Simulation summary

Formula, Symmetry, Case, Method, Remark, Result, lab value
In7YN8, "P4/mmm, no. 123", -, GGA-PBEsol, doubtful, density of states within about 0.4 eV of the Fermi level 0.028 states/eV per atom, -
GeFe2O4, Fd-3m, -, GGA-PBE, -, density of states within about 0.4 eV of the Fermi level 0.462 states/eV per atom; spin polarisation near the Fermi level -99.16 %; largest spin moment on one atom 3.566 μB, "ordered moment = 3 μB (for Fe, give or take 0.1, in a non-coplanar order with six propagation vectors, by neutron diffraction, on a single crystal)"
ordered VSnS3.5Se0.5, "Cm, no. 8", magnetic ordering: ferromagnetic, GGA-PBE, -, density of states within about 0.4 eV of the Fermi level 0.489 states/eV per atom; spin polarisation near the Fermi level 44.14 %; largest spin moment on one atom 0.988 μB, -
NbVSe4, "P21/c, no. 14", spin polarization neglected, r2SCAN meta-GGA, -, density of states within about 0.4 eV of the Fermi level 0.762 states/eV per atom, -
ReTiS3Se, "P3m1, no. 156", ε_biax = -1% in the (0001) plane, DFT-LDA, doubtful, density of states within about 0.4 eV of the Fermi level 0.589 states/eV per atom, -
Pt3RuZr4Si4, "Pm, no. 6", -, r2SCAN meta-GGA, -, density of states within about 0.4 eV of the Fermi level 0.479 states/eV per atom, -
ZnAuMn2, "P4/mmm, no. 123", -, RPBE, -, density of states within about 0.4 eV of the Fermi level 0.637 states/eV per atom; largest spin moment on one atom 3.887 μB, -
ordered ZrNiGe0.25Si0.75, "Pm, no. 6", lattice fixed to that of Ti4Ni4GeSi3, r2SCAN meta-GGA, -, density of states within about 0.4 eV of the Fermi level 0.367 states/eV per atom, -
Ni4CoSi10, "I4/m, no. 87", -, LAK, -, density of states within about 0.4 eV of the Fermi level 0.180 states/eV per atom, -
AlNiTi, "Amm2, no. 38", +3% [010] uniaxial strain, GGA-PBE, -, density of states within about 0.4 eV of the Fermi level 0.910 states/eV per atom; spin polarisation near the Fermi level 11.05 %; largest spin moment on one atom 0.774 μB, -
VTi3O8, "C222, no. 21", -2% [100] uniaxial strain, GGA-PBE, doubtful, density of states within about 0.4 eV of the Fermi level 0.274 states/eV per atom; spin polarisation near the Fermi level 91.32 %, -
WAl12, Im-3, -, GGA-PBEsol, -, density of states within about 0.4 eV of the Fermi level 0.325 states/eV per atom, -
Ti5Sn3, P63/mcm, -1.2% biaxial strain in the (0001) plane, GGA-PBE, -, "density of states within about 0.4 eV of the Fermi level 0.956 states/eV per atom; energy relative to the unstrained cell 5.303 meV/atom; mean in-plane stress, positive in tension -3.479 GPa", -
NiCoRu2Si8, "R3m, no. 160", -, GGA-PBEsol, -, density of states within about 0.4 eV of the Fermi level 0.361 states/eV per atom, -
Ni2FeMn, "Imm2, no. 44", ε_biax = +1% in the (100) plane, GGA-PBEsol, -, "density of states within about 0.4 eV of the Fermi level 1.373 states/eV per atom; largest spin moment on one atom 2.357 μB; energy relative to the unstrained cell 1.648 meV/atom; mean in-plane stress, positive in tension 2.376 GPa", -
SnCdSSe, P4/mmm, -, rVV10, -, density of states within about 0.4 eV of the Fermi level 0.178 states/eV per atom; highest zone-centre vibration of the computed cell 226.1 cm⁻¹, -
Zn17Y2, "R-3m, no. 166", -, DFT-LDA, -, density of states within about 0.4 eV of the Fermi level 0.230 states/eV per atom, -
CoPdCaSb2, "I-4m2, no. 119", lattice fixed to that of CaPdCoAs2, optB86b-vdW, -, density of states within about 0.4 eV of the Fermi level 0.666 states/eV per atom; largest spin moment on one atom 0.617 μB, -
Ga8CoY2, "P4/mmm, no. 123", -, GGA-PBE, -, density of states within about 0.4 eV of the Fermi level 0.363 states/eV per atom, -
Al2NCl, "P3m1, no. 156", -, rVV10, doubtful, density of states within about 0.4 eV of the Fermi level 0.104 states/eV per atom, -
Al6N5Sb, "Cm, no. 8", -, WC, -, density of states within about 0.4 eV of the Fermi level 0.118 states/eV per atom, -
Fe2CoPt, P4mm, -, RPBE, -, density of states within about 0.4 eV of the Fermi level 0.778 states/eV per atom; spin polarisation near the Fermi level -49.96 %; largest spin moment on one atom 2.934 μB, -
ordered Hf0.25Zr0.5Ti0.25Si2, "Cm, no. 8", strained +2.25% in shear between [001] and [010], GGA-PBE, -, density of states within about 0.4 eV of the Fermi level 0.268 states/eV per atom; energy relative to the unstrained cell 2.778 meV/atom; shear stress 2.451 GPa, -
Hf2Pt2SSe7, P3m1, -, DFT-LDA, -, density of states within about 0.4 eV of the Fermi level 0.162 states/eV per atom, -
Rb2Cs2NCl, "Pm, no. 6", -, GGA-PBEsol, -, density of states within about 0.4 eV of the Fermi level 0.256 states/eV per atom, -
MoReO6, "P4/nmm, no. 129", -, GGA-PBE, doubtful, density of states within about 0.4 eV of the Fermi level 0.154 states/eV per atom, -
NbTi3O8, Immm, -1.5% biaxial strain in the (001) plane, GFN1-xTB (tight binding), "doubtful: the average over energy may be far from the value at the Fermi level itself, and can even change the other way", density of states within about 0.4 eV of the Fermi level 0.390 states/eV per atom, -
Nb3Ta4C7, "R3m, no. 160", -, vdW-DF-C09, -, density of states within about 0.4 eV of the Fermi level 0.327 states/eV per atom, -
MoTiSe2Te2, "Pm, no. 6", under 1.5 GPa pressure, PBE+D3(BJ), -, density of states within about 0.4 eV of the Fermi level 0.632 states/eV per atom, -
GeSi7C7Sn, "P3m1, no. 156", "+1% strain along the [0001] axis, no transverse cell relaxation", GGA-PBEsol, -, "density of states within about 0.4 eV of the Fermi level 0.145 states/eV per atom; energy relative to the unstrained cell 1.561 meV/atom; uniaxial stress, positive in tension 4.200 GPa", -
TiMo2ReS8, P-6m2, -, r2SCAN meta-GGA, -, density of states within about 0.4 eV of the Fermi level 0.277 states/eV per atom, -
Sn4InCuAu2, "Pmn21, no. 31", under 1.5 GPa pressure, DFT-LDA, -, density of states within about 0.4 eV of the Fermi level 0.383 states/eV per atom, -